Computed values

formula	symmetry	system	method	remark	result	experiment
Zn3CdS3Te	R3m, no. 160	-	HSE06	-	theoretical widest gap near the Fermi level 1.974 eV; theoretical gap between filled and empty levels 1.974 eV	-
BiSrO3	C2/c, no. 15	Sn on the Bi site (Sn_Bi) (site 2 of 2), 1/8 substitution	HSE06	-	theoretical widest gap near the Fermi level 0.652 eV; theoretical gap between filled and empty levels 0.000 eV	-
Bi3Sc2SbTe9	P1, no. 1	-	r2SCANh	-	theoretical widest gap near the Fermi level 1.412 eV; theoretical gap between filled and empty levels 1.412 eV	-
Zn3S2Te	P3m1, no. 156	I on the Te site (I_Te), 1/4 substitution	PBEsol	-	theoretical widest gap near the Fermi level 0.636 eV; theoretical gap between filled and empty levels 0.000 eV	-
VTi3O8	P2/m, no. 10	-	HSE06	-	theoretical widest gap near the Fermi level 2.457 eV; theoretical gap between filled and empty levels 2.457 eV; largest spin moment on one atom 0.871 μB	-
Sn4Ge4SSe7	Pm, no. 6	Te on the Se site (Te_Se) (site 5 of 5), 1/14 substitution	DD-RSH-CAM	-	theoretical widest gap near the Fermi level 0.968 eV; theoretical gap between filled and empty levels 0.968 eV	-
RbBr2Cl	P-1, no. 2	I on the Br site (I_Br) (4-fold site), 1/12 substitution	LC-ωPBE	doubtful: the step to a band edge, which was taken from another method's bands, may not hold here	theoretical widest gap near the Fermi level 8.183 eV; theoretical gap between filled and empty levels 8.183 eV	-
cubic perovskite strontium metasilicate	-	Ir on the Sr site (Ir_Sr), 1/8 substitution	TASK	doubtful	theoretical widest gap near the Fermi level 1.694 eV	-
RbLaTl2Br6	R3	Ba substituting for Rb, 1 in 4	HSE06	-	theoretical widest gap near the Fermi level 4.531 eV; theoretical gap between filled and empty levels 0.151 eV; net spin moment of the cell 1 μB; largest spin moment on one atom 0.050 μB	-
MnAgLi2Cl6	P1, no. 1	-	HSE12	-	theoretical widest gap near the Fermi level 2.423 eV; theoretical gap between filled and empty levels 1.108 eV; largest spin moment on one atom 3.981 μB	-
kyanite (Al2SiO5)	P-1, no. 2	-	HSE06	-	theoretical widest gap near the Fermi level 7.723 eV; theoretical gap between filled and empty levels 7.723 eV	band gap 9.4 eV (kyanite, 300 K, normal-incidence specular reflectance)
SnInAgTe4	I-4, no. 82	Cl on the Te site (Cl_Te), 1/20 substitution	HSE06	doubtful: a missing or small moment may come from starting with too little spin, or none	theoretical widest gap near the Fermi level 0.814 eV; theoretical gap between filled and empty levels 0.000 eV	-
Si7GeSn6	Imm2, no. 44	-	HSE06	-	theoretical widest gap near the Fermi level 0.368 eV; theoretical gap between filled and empty levels 0.368 eV	-
SnGa2MgAs4	I-42m, no. 121	Hg on the Ga site (Hg_Ga), 1/10 substitution	BLYP	-	theoretical widest gap near the Fermi level 0.222 eV; theoretical gap between filled and empty levels 0.000 eV	-
V2CaO5	P21/m, no. 11	-	CAM-B3LYP	doubtful	theoretical widest gap near the Fermi level 6.869 eV	-
tetragonal YOCl	P4/nmm	-	LDA	-	theoretical widest gap near the Fermi level 5.066 eV; theoretical gap between filled and empty levels 5.066 eV	-
POF	P21, no. 4	-	HSE06+D3	-	theoretical widest gap near the Fermi level 5.359 eV; theoretical gap between filled and empty levels 5.359 eV	-
Ag2HgGeS2Se2	C2	neutral S-on-Se antisite, 32-atom cell	r2SCANh	-	theoretical widest gap near the Fermi level 0.852 eV; theoretical gap between filled and empty levels 0.852 eV	-
AlB4N5	I-4, no. 82	-	HSE06	-	theoretical widest gap near the Fermi level 5.303 eV; theoretical gap between filled and empty levels 5.303 eV	-
Cd4MgSe2Te3	Cm, no. 8	neutral Se vacancy (V_Se) (site 2 of 2), 30-atom simulation cell	r2SCAN	-	theoretical widest gap near the Fermi level 0.949 eV; theoretical gap between filled and empty levels 0.949 eV	-
PNO	Cc, no. 9	F on the O site (F_O), 1/12 substitution	LDA	-	theoretical widest gap near the Fermi level 2.588 eV; theoretical gap between filled and empty levels 1.014 eV	-
PbLi2GeCl6	R3, no. 146	Sb on the Ge site (Sb_Ge), 1/4 substitution	LDA	-	theoretical widest gap near the Fermi level 2.657 eV; theoretical gap between filled and empty levels 0.000 eV	-
SiO2	C2	V substituting for Si (site 4 of 4), 25% V	PBEsol+SOC	-	theoretical widest gap near the Fermi level 3.170 eV; theoretical gap between filled and empty levels 0.103 eV	undoped SiO2 (quartz, P3121): band gap 9.0 eV (approximate)
Hf3ZrS6Se2	P3m1	-	rev-vdW-DF2	-	theoretical widest gap near the Fermi level 0.504 eV; theoretical gap between filled and empty levels 0.504 eV	-
Bi2ScNaO6	R3, no. 146	neutral native O interstitial (O_i), 30-atom simulation cell	RS-DDH	-	theoretical widest gap near the Fermi level 2.228 eV; theoretical gap between filled and empty levels 2.228 eV	-
InSbSe	Cm	Te substituting for Se (site 2 of 2), 1 in 12	HSE06+D3(BJ)	-	theoretical widest gap near the Fermi level 1.527 eV; theoretical gap between filled and empty levels 1.527 eV	-
Tl2ThLi2S4	C2/m, no. 12	neutral native Tl interstitial (Tl_i), 36-atom simulation cell	HSE06	-	theoretical widest gap near the Fermi level 1.865 eV; theoretical gap between filled and empty levels 0.000 eV	-
Ba3SiO5	I4/mcm	-	RS-DDH	-	theoretical widest gap near the Fermi level 5.979 eV; theoretical gap between filled and empty levels 5.979 eV	-
BaSr2O3	Immm	Ca substituting for Ba, 20% Ca	HSE06	-	theoretical widest gap near the Fermi level 4.154 eV; theoretical gap between filled and empty levels 4.154 eV	-
Cs2ScCl5	P4/mmm	Mg substituting for Sc, 1 in 4	HSE06	-	theoretical widest gap near the Fermi level 4.817 eV; theoretical gap between filled and empty levels 0.286 eV; net spin moment of the cell 1 μB; largest spin moment on one atom 0.188 μB	-
Ga4PAs3	P3m1, no. 156	neutral P on the As site (P_As) (site 2 of 6), 48-atom simulation cell	r2SCAN+D3(BJ)-ATM	-	theoretical widest gap near the Fermi level 0.962 eV; theoretical gap between filled and empty levels 0.962 eV	Ga4PAs3 (alloy, F-43m): band gap 1.72 eV (film, photoluminescence)
Ni3V2O8	Cmce	Pd substituting for Ni (site 1 of 2), 1 in 6	DD-RSH-CAM	doubtful: the run may have ended in a false, metastable or unconverged electronic or spin state	theoretical widest gap near the Fermi level 2.173 eV; theoretical gap between filled and empty levels 2.173 eV; net spin moment of the cell 10 μB	undoped Ni3V2O8 (Kagome staircase, Cmce): band gap 2.29 eV (single crystal, 300 K, optical absorption)